Compound; Space group; System; Method; Remark; Mean atomic volume [Å^3/atom]; experimental value
tetragonal GeSi2; I4_1/amd, tetragonal; -; r²SCAN; -; 20.9; -
rhombohedral Cd3MgS4; R3m, rhombohedral; (10-10) biaxial strain, ε = -4.5%; HSE; -; 23.7; -
cubic PtNi; Pm-3m, cubic; -; LAK; -; 13.6; -
Ti2GaO; R3m; -; HISS; -; 12.5; -
A15 IrTi3; Pm-3n, cubic; -; HSE12s; -; 15.4; volume = 15.64 Å³/atom (diffraction)
alpha-AlNaO2; R-3m, rhombohedral; -; MS-B86bl; -; 9.7; -
Hf2TaSe3Te3; P3m1; -; optB88-vdW; -; 27.5; -
orthorhombic MoYO3; Pnma, orthorhombic; uniaxial strain ε = +1.2% along [001]; HSE; not the ground state; 12.2; -
tetragonal InCu2Rh; P4/mmm, tetragonal; -; r²SCAN; -; 14.2; -
O; Cmcm; at 6 GPa; rVV10; -; 9.8; -
NbTaW2Si2; Fmm2; -; PET-OMat-S (machine-learned potential); -; 15.4; -
δ1-MoN; -; -; DFT-LDA; -; 9.7; MoN (P63mc): volume = 10.01 Å³/atom (diffraction)
L10 PtV; -; (001) biaxial strain, ε = -2%; MEAM (force field); -; 13.7; unstrained PtV (P4/mmm): volume = 14.08 Å³/atom (diffraction)
monoclinic AlAuCsF6; C2, monoclinic; -; r²SCAN+rVV10; -; 18.5; -
V2Mn3Al; P4/mmm; -; r²SCAN; doubtful; 13.8; -
rhombohedral AlGaP2; R3m, rhombohedral; (0001) biaxial strain, ε = +1.5%; r²SCAN+D3(BJ); -; 20.8; -